Calculated properties

Measurements on unstrained SrFCl (P4/nmm) find a volume of 19.74 Å³/atom (diffraction).
Task: estimate the PET-MAD-S 1.6 (machine-learned potential) result for PbFCl-type SrFCl ((001) in-plane biaxial strain of -2.4%).
Answer: volume 19.5 Å³/atom

Task: estimate the DFT-PBE result for monoclinic Rh2AgCu3 (Pm, monoclinic).
Answer: volume 13.9 Å³/atom

When unstrained LiCrS2 (P-3m1) is measured, the volume is 15.57 Å³/atom (diffraction).
Q: What does DFT-PBEsol give for monoclinic LiCrS2 (C2/m, monoclinic) (+1% [001] uniaxial strain)?
A: The volume is 15.0 Å³/atom.

Measurements on MoN (P63mc) find a volume of 10.01 Å³/atom (diffraction).
Q: What does rev-vdW-DF2 give for delta-MoN (P63mc)?
A: The volume is 10.0 Å³/atom.

Q: What does DFT (LDA) give for Al3GaO6 (R3)?
A: The volume is 8.6 Å³/atom.

Experiment gives In2S3 (R-3c) a volume of 21.83 Å³/atom (diffraction).
Task: estimate the DFT-PBE result for ε-In2S3.
Answer: volume 22.9 Å³/atom

Task: estimate the GFN1-xTB (tight binding) result for trigonal TaW3S7Se (P3m1, trigonal) ((0001) in-plane biaxial strain of -3%).
Answer: volume 16.3 Å³/atom

Q: What does DFT-PBEsol give for tetragonal KNaMgF4 (I4mm, tetragonal) ((001) in-plane biaxial strain of -1.2%)?
A: The volume is 13.5 Å³/atom.

In experiments on CdSe (P63mc), the volume is 28.05 Å³/atom (diffraction).
Q: What does PBE+D3(BJ) give for cubic CdSe (Fm-3m, cubic) (rock-salt (B1) input geometry)?
A: The volume is 22.6 Å³/atom.

Task: estimate the DFT-PBEsol result for Al2CTe (R3m).
Answer: volume 18.9 Å³/atom

Task: estimate the DFT-PBEsol result for trigonal HgZn2SeTe2 (P3m1, trigonal) (at 2 GPa).
Answer: volume 27.2 Å³/atom

Task: estimate the PET-MAD-S 1.6 (machine-learned potential) result for monoclinic Zr3Si3N8 (Pm, monoclinic).
Answer: volume 13.4 Å³/atom

Experiment gives unstrained Cu (Fm-3m) a volume of 11.49 Å³/atom (180 K, diffraction).
Q: What does GFN1-xTB (tight binding) give for hcp Cu (P63/mmc, hexagonal) ((0001) in-plane biaxial strain of -0.8%)?
A: The volume is 13.9 Å³/atom.

Q: What does DFT (r2SCAN) give for hexagonal TiAl (P-6m2, hexagonal) ((0001) in-plane biaxial strain of +3%)?
A: The volume is 17.2 Å³/atom.

Q: What does SCAN give for HfTiCSi (Pmn21) (-1.2% biaxial strain in the (001) plane)?
A: The volume is 13.8 Å³/atom.

Task: estimate the DFT-PBEsol result for TiCrAlC (P-3m1) (P3m1 order with 17% unlike pairs).
Answer: volume 12.1 Å³/atom

Q: What does GFN1-xTB (tight binding) give for orthorhombic BAl3As4 (Amm2, orthorhombic) (Imm2 ordered phase)?
A: The volume is 19.5 Å³/atom.

Task: estimate the DFT (r2SCAN) result for rhombohedral Cs2VCl3Br3 (R3m, rhombohedral) (at 3 GPa).
Answer: volume 28.0 Å³/atom

Q: What does DFT-PBEsol give for TaWMoP3 (P3m1)?
A: The volume is 14.6 Å³/atom.

Q: What does rigid-ion Morse (force field) give for BaSrZr2O6 (Amm2) (remark: doubtful)?
A: The volume is 14.6 Å³/atom.

When MgCu2O3 (Pmmn) is measured, the volume is 9.94 Å³/atom (diffraction).
Q: What does PET-OMat-S (machine-learned potential) give for trigonal MgCu2O3 (P3m1, trigonal)?
A: The volume is 11.8 Å³/atom.

Q: What does GFN1-xTB (tight binding) give for orthorhombic Ge2SiC (Pmm2, orthorhombic) (at 6 GPa)?
A: The volume is 16.8 Å³/atom.

Task: estimate the DFT (LDA) result for tetragonal Zr2AgCuSi4 (P-4m2, tetragonal) (+1% [110] uniaxial strain).
Answer: volume 15.6 Å³/atom

Task: estimate the DFT-PBE result for rhombohedral InBAs2 (R3m, rhombohedral).
Answer: volume 21.5 Å³/atom

When Rb2S (Fm-3m) is measured, the volume is 37.31 Å³/atom (diffraction).
Task: estimate the DFT-PBE result for antifluorite Rb2S (Fm-3m).
Answer: volume 40.9 Å³/atom

Q: What does SevenNet-l3i5+D3(BJ) (machine-learned potential) give for beta-Sn3N4 (P63/m)?
A: The volume is 17.0 Å³/atom.

When Li (R-3m) is measured, the volume is 21.06 Å³/atom (20 K, diffraction).
Q: What does MEAM (force field) give for 9R Li?
A: The volume is 21.3 Å³/atom.

Task: estimate the MACE-MPA-0 (machine-learned potential) result for MgHg2ZnTe4 (Pmm2).
Answer: volume 34.6 Å³/atom

Task: estimate the PET-MAD-S 1.6 (machine-learned potential) result for tetragonal LaInV2O8 (I-4m2, tetragonal).
Answer: volume 13.7 Å³/atom

Task: estimate the RPBE result for HfB12 (Fm-3m).
Answer: volume 7.8 Å³/atom

Q: What does SevenNet-l3i5 (machine-learned potential) give for HfZrFe2Si2 (P-62m)?
A: The volume is 14.7 Å³/atom.

Q: What does PET-OMat-S (machine-learned potential) give for orthorhombic SnGeSi (Imma, orthorhombic)?
A: The volume is 26.5 Å³/atom.